r2SCAN gives a thin film exposing the (001) face of Si (about 10 Å thick) (remark: doubtful) a density of states within about 0.2 eV of the Fermi energy of 0.350 states/eV per atom. PBEsol gives a (10-10) film of CrTe (about 10 Å thick, with Se for the outermost Te) a density of states within about 0.2 eV of the Fermi energy of 0.610 states/eV per atom, a spin polarization near the Fermi level of 31.69 % and a maximum site-projected spin moment of 3.510 μB. PBE predicts that a Sc-on-Hf substitution in Hf₂Zr₃Al in R32, No. 155 (1 in 8) has a density of states within about 0.4 eV of the Fermi energy of 0.951 states/eV per atom. PET-OMAD-S (machine-learned potential) gives zincblende GaBi an enthalpy of formation of 0.06 eV/atom. PBEsol predicts that Co₃Ni₂ (001) in C2/m, No. 12 (7.7 Å film) has a mean NN distance of 2.380 Å, a slab thickness d between the centres of the outermost atoms of 6.783 Å and a closest atom–atom distance of 2.348 Å. MACE-MPA-0 (machine-learned potential) gives L12 PdPt₃ (111) (9.1 Å film) a surface energy per unit area of 1.62 J m⁻². PBEsol predicts that a thin film exposing the (11-20) face of NiAs (about 7 Å thick, with Co for the outermost Ni) has an electron work function of 5.04 eV. PBEsol gives the (001) surface of HfTiO4 in P21 (15.2 Å film) a mean NN distance of 1.942 Å, a slab thickness d between the centres of the outermost atoms of 15.39 Å and a closest atom–atom distance of 1.823 Å. PBEsol gives Sn₃SSeTe (11-20) in P3m1, No. 156 (8.5 Å film) an electron affinity (EA) of 3.85 eV. PBEsol predicts that a S-on-Br substitution in a sheet of CdBrI (under -0.8% of biaxial strain in its plane, 1 in 12) has a unit cell dimension a of 4.073 Å, an out-of-plane distance between the outermost atoms of 3.398 Å, an average bond length at the dopant site (3 nearest neighbors) of 2.494 Å and a relative change in area per atom of 0.000 %. PBE0@PBE gives HInO₂ (100) in Pmn2₁, No. 31 (6.7 Å film) a theoretical E_g^dir of 4.125 eV. When HInO2 (Pmn21) is measured, the optical gap is 3.7 eV (at an unstated temperature, by diffuse reflectance, on a powder). PBE gives NaAlGe (100) in P4/nmm, No. 129 (10.5 Å film) a mean NN distance of 2.773 Å, a slab thickness d between the centres of the outermost atoms of 8.652 Å and a closest atom–atom distance of 2.521 Å. r²SCAN+rVV10 gives CdI2-type MgBr₂ (under -0.5% of biaxial strain in the (0001) plane) a theoretical largest gap near E_F of 5.215 eV and a theoretical highest occupied to lowest unoccupied eigenvalue gap of 5.215 eV. In experiments on unstrained MgBr2 (P-3m1), the band gap is 8.2 eV. PBE gives the (11-20) surface of LaAgCu in P-6m2 (4.6 Å film) an electron work function of 3.70 eV. PBE predicts that TiMoAl₆ (010) in C2/m, No. 12 (7.6 Å film) has a density of states within about 0.2 eV of the Fermi energy of 0.658 states/eV per atom. PBE predicts that the (11-20) surface of Ga3Al2As5 in R3m (8.1 Å film) has an electron affinity (EA) of 4.02 eV. vdW-DF predicts that In₂GaAs₃ in I-4m2, No. 119 (remark: doubtful: it includes the strain energy of another functional's geometry) has an enthalpy of formation of -0.22 eV/atom. MACE-MPA-0 (machine-learned potential) gives a neutral Li vacancy defect (2-fold site) in ordered Li₃OCl₀.₅Br₀.₅ in P4/mmm, No. 123 (30-atom cell, from the pure elements) a defect formation energy of 2.96 eV. PBE gives Ni₃Ir in Pm-3m, No. 221 an atomic volume of 11.8 Å^3/atom. PBE predicts that 9R-ZnS (11-20) (3.7 Å film) has an IP of 6.38 eV. When ZnS (phase not stated) is measured, the ionisation energy is 7.5 eV (photothreshold). PBEsol predicts that RuFe₂Co₂Ni in I4mm, No. 107 has an atomic volume of 11.1 Å^3/atom. PBE predicts that Zr substituting for Ta in TaNbCo6 in P4/mmm (1 in 4) has a substitutional energy of 0.30 eV. PBE gives La₃Y₃Ta₂O₁₄ in Pm, No. 6 (remark: doubtful: it includes the strain energy of another functional's geometry) an enthalpy of formation of -3.41 eV/atom. PBE predicts that Mg₆GaSb in Pmm2, No. 25 has a density of states within about 0.4 eV of the Fermi energy of 0.423 states/eV per atom.